Simulation summary

PBEsol gives ordered Ge2.5Si0.5N4 (F-43m, cubic) a G_Hill of 181.9 GPa, an isotropic Young's modulus in the Voigt–Reuss–Hill (VRH) scheme of 441.4 GPa, an elastic stiffness c11 of 422.4 GPa and an elastic stiffness c12 of 173.6 GPa. In the lab, FeCoNi (alloy, Fm-3m) shows a Young's modulus of 174 GPa (isotropic average from single-crystal sound velocities) and a Poisson's ratio of 0.34 (isotropic average from single-crystal sound velocities). In the lab, FeCoNi (Fm-3m) shows a shear modulus of 60 GPa (polycrystal). MEAM (force field) predicts that FeCoNi (C2/m, monoclinic) has a G_Hill of 77.33 GPa, an isotropic Young's modulus in the Voigt–Reuss–Hill (VRH) scheme of 205.5 GPa, a Hill-averaged Poisson ratio of 0.329, a longitudinal wave velocity of the polycrystalline aggregate of 5.975 km/s, a polycrystalline transverse sound velocity of 3.019 km/s and a Debye temperature (elastic) of 448.8 K. SevenNet-l3i5+D3(BJ) (machine-learned potential) predicts that ordered MoSe1.5Te0.5 (Pmm2, orthorhombic) has a G_Hill of 15.75 GPa and an isotropic Young's modulus in the Voigt–Reuss–Hill (VRH) scheme of 42.32 GPa. When Mg2Si (Fm-3m) is measured, the shear modulus is 47.6 GPa (Voigt average from measured stiffnesses), the Young's modulus is 120 GPa (antifluorite), the C11 is 121 GPa (single crystal, 298 K, adiabatic), the C12 is 22 GPa, the C44 is 46.4 GPa and the Poisson's ratio is 0.18. PBE predicts that dimagnesium silicide (Mg2Si) (Fm-3m, cubic) has a G_Hill of 45.92 GPa, an isotropic Young's modulus in the Voigt–Reuss–Hill (VRH) scheme of 107.7 GPa, an elastic stiffness c11 of 117.0 GPa, an elastic stiffness c12 of 23.61 GPa, an elastic stiffness c44 of 45.40 GPa and a Hill-averaged Poisson ratio of 0.172.